At the vdW-DF level, the sodium lithium zinc oxide NaLiZnO2 (P3m1) (-3.6% [0001] uniaxial strain, lateral dimensions fixed) shows a hole mass (harmonic mean over directions) of 1.208 m_e, an energy relative to the unstrained cell of 5.904 meV/atom and a uniaxial stress, positive in tension of -4.585 GPa.

At the HSE06 hybrid DFT level, Sr2Rh2GeSi (P4mm) (-2% biaxial strain in the (001) plane) shows a calculated band gap of 0.0 eV.

At the r2SCAN meta-GGA level, the lead oxide PbO (Fm-3m) shows a density of 10.43 g/cm³, a mean distance to the nearest neighbour of 2.610 Å, a lattice constant a of 5.219 Å and a mean distance from the Pb site to its 6 nearest neighbours of 2.610 Å. In the lab, PbO (litharge, tetragonal, P4/nmm) shows a density of 9.14 g/cm³ (specific gravity).

At the HISS level, C4H10Cl2N10Zn (C2/c) (at 8 GPa) shows a calculated smallest direct gap of 6.370 eV.

According to DFT (PBEsol), anatase TiO2 (I41/amd) has a volume of 11 Å³/atom. Measurements on TiO2 (I41/amd) find a volume of 11.36 Å³/atom (diffraction).

According to DFT (PBEsol), ZrTaMo4 (Cmmm) has a volume of 17 Å³/atom.

According to HSE06 hybrid DFT, the strontium sulfide SrS (Pm-3m) (at p = 4.5 GPa) has a calculated band gap of 2.6 eV. Experimentally, SrS (Fm-3m) at ambient pressure has a band gap of 4.32 eV (an indirect gap, at an unstated temperature).

At the r2SCAN+D3(BJ) level, C3H6N8 (P-1) (at p = 0.5 GPa) (remark: doubtful) shows a mean electron mass of 4.05 m_e.